A15 niobium-germanium | LAK | V/N: 17.7 Å^3/atom [measured: volume 17.25 Å³/atom (diffraction)]
MgAgAs-type PdErSb | optB86b-vdW | V/N: 23.0 Å^3/atom
In5RhCe in P4/mmm, No. 123 | revTPSS | V/N: 22.7 Å^3/atom
CsCl-type thallium iodide in Pm-3m, No. 221 | AM05 | V/N: 37.0 Å^3/atom [measured: volume 36.99 Å³/atom (diffraction)]
rock-salt VO in Fm-3m | optB86b-vdW | V/N: 9.0 Å^3/atom [measured: volume 8.74 Å³/atom (diffraction)]
Laves phase Bi2Rb | BLYP | V/N: 41.2 Å^3/atom
B2 ruthenium aluminide in Pm-3m, No. 221 | r²SCAN+rVV10 | V/N: 13.2 Å^3/atom [measured: volume 13.39 Å³/atom (diffraction)]
orthorhombic lithium borohydride | B3LYP | V/N: 9.1 Å^3/atom
VNa3B6O13 in P212121, No. 19 | BEEF-vdW (remark: it relaxed far from the starting structure) | V/N: 11.2 Å^3/atom [measured: volume 10.77 Å³/atom (273 K, diffraction)]
anti-CdI2-type tantalum hemicarbide | revPBE+D3 | V/N: 13.5 Å^3/atom [measured: volume 13.77 Å³/atom (293 K, diffraction)]
AgTaO3 in R3c | PBE0 | V/N: 12.2 Å^3/atom [measured: volume 12.10 Å³/atom (diffraction)]
alpha-beryllium sulfate | revPBE+D3 | V/N: 11.5 Å^3/atom [measured: volume 11.59 Å³/atom (diffraction)]